First-principles data

| formula | space group | case | measured | functional | remark | result |
|---|---|---|---|---|---|---|
| NaSr2LaSe4 | P2/m | - | - | DFT-r2SCAN | without LO-TO splitting | maximum zone-center phonon frequency (no LO-TO splitting) 179 1/cm |
| InGaS3 | Cmc21 | -3% uniaxial strain along [100], other dimensions held | unstrained InGaS3 (P61): band gap 2.73 eV (imaging spectroscopic ellipsometry) | PBE0-1/3 | - | calculated energy band gap 4.20 eV |
| AlB4N5 | Imm2 | - | - | r2SCAN+D4 | - | calculated E_g^dir 3.911 eV |
| SrPbTeO6 | P312 | - | - | DFT-PBEsol | - | calculated energy band gap 1.81 eV |
| cinnabar-type mercuric oxide | - | - | HgO (Imm2): volume 16.13 Å³/atom (diffraction) | DFT-r2SCAN | - | mean atomic volume 16.8 Å³ per atom |
| Ti3Ru2CoAl3 | P-62m | - | - | DFT-HSE06 | without LO-TO splitting | maximum zone-center phonon frequency (no LO-TO splitting) 381 1/cm |
| In3AlAs3Sb | Pmm2 | at 1.5 GPa | - | DFT-r2SCAN | - | mean atomic volume 27.7 Å³ per atom |
| CsIF6 (cesium hexafluoroiodate(V)) | R-3 | - | - | DD-RSH-CAM | - | calculated E_g^dir 7.852 eV |
| Ba3SSe2 | P-3m1 | - | - | DFT-PBEsol | - | Debye characteristic temperature from elastic data 224.9 K |
| ZnIn2TiO6 | R3 | -1.5% uniaxial strain along [0001] | - | vdW-DF-cx | - | E_strained − E_unstrained 1.363 meV/atom; longitudinal stress in uniaxial tension (+) or compression (−) -2.225 GPa |
| Pb2ZrTiO6 | Cm | - | - | optB88-vdW | - | mean atomic volume 13.9 Å³ per atom |
| YFe2GeSi | I4mm | +1.5% biaxial strain in the (001) plane | - | mBEEF | doubtful: it relaxed to a cell whose proportions differ from the given one's by over 8% | mean density of states in a window of roughly ±0.2 eV centred on E_F 0.308 states/eV per atom; spin polarisation near the Fermi level 4.11 %; largest atomic spin magnetic moment 2.615 μ_B; E_strained − E_unstrained 4.166 meV/atom; average in-plane stress (tensile positive) 3.104 GPa |
| Mo4Cu3Pt | Cmm2 | on the lattice of Mo4Ir3Pt | - | r2SCAN+SOC | - | mean density of states in a window of roughly ±0.2 eV centred on E_F 0.625 states/eV per atom |
| Fe4Co2Al3Si3 | Imm2 | - | - | TM | doubtful: it includes the strain energy of another functional's geometry | E_mix (ref. Co2AlSi and Fe2AlSi, both Fm-3m) -41.32 meV/atom |
| Sr3ZnN2O | P4/mmm | - | - | WC | - | mean atomic volume 18.1 Å³ per atom |
| Fe3CoNi2Ge2 | Fmmm | - | - | PET-OMat-S (machine-learned potential) | - | ΔE_f -0.13 eV/atom |
| K2CdSnS4 | I-4 | - | - | DFT-PBEsol | - | effective mass of electrons 0.33 m₀ |
| Mg2Pt | C2/c | - | - | DFT-r2SCAN | - | mean density of states in a window of roughly ±0.2 eV centred on E_F 0.266 states/eV per atom; direction-averaged Drude plasma frequency 5.348 eV; mean ρ_0 × λ over crystal directions 15.18 10⁻¹⁶ Ω m² |
| SrZn5 | F-43m | - | SrZn5 (Pnma): volume 19.59 Å³/atom (diffraction) | DFT-r2SCAN | - | mean atomic volume 18.6 Å³ per atom |
| Sc2InGaN4 | P3m1 | +0.8% uniaxial strain along [0001] | - | GW (G0W0 from r2SCAN) | - | calculated energy band gap 2.45 eV |
| TiMo5Si4 | P4/mmm | - | - | DFT-PBEsol | without LO-TO splitting | maximum zone-center phonon frequency (no LO-TO splitting) 342 1/cm |
| Ti3Nb | Amm2 | - | Ti3Nb (phase not stated): band gap 0 eV (a metal, no gap) | DFT-PBEsol | - | calculated energy band gap 0.00 eV |
| trigonal selenium | - | - | highest zone-centre phonon 237 cm⁻¹ (trigonal, A1 Raman) | r2SCAN+D3(BJ) | without LO-TO splitting | maximum zone-center phonon frequency (no LO-TO splitting) 234 1/cm |
| CuCl3 | C2/m | - | - | PBE0 | not the ground state | largest atomic spin magnetic moment 0.828 μ_B |